Simulation summary

[PET-OMat-S (machine-learned potential)] PdNiSn [P4/nmm]: volume per atom = 16.3 Å3/atom
[PBEsol] HgPb₃S₂Se₂ [Pmm2, no. 25]: volume per atom = 26.1 Å3/atom
[BEEF-vdW] Hf₂Nb₂C₃N [Pmmm, no. 47]: volume per atom = 11.8 Å3/atom
[r2SCAN+SOC] HfNbMo₂C₄ [Cmmm, no. 65]: volume per atom = 11.0 Å3/atom
[PBEsol] CsAlSe₂ [Ama2, no. 40]: volume per atom = 37.2 Å3/atom
[EAM (force field)] NiPt2Au9 [C2/m]: volume per atom = 16.1 Å3/atom
[LDA] T′-phase La₂CuO₄, +3% (110) biaxial strain: volume per atom = 14.5 Å3/atom [experimental value: unstrained La2CuO4 (Cmce): volume 13.58 Å³/atom (diffraction)]
[PBEsol] Co₆Zn₃SnPb₂ [Immm, no. 71]: volume per atom = 13.4 Å3/atom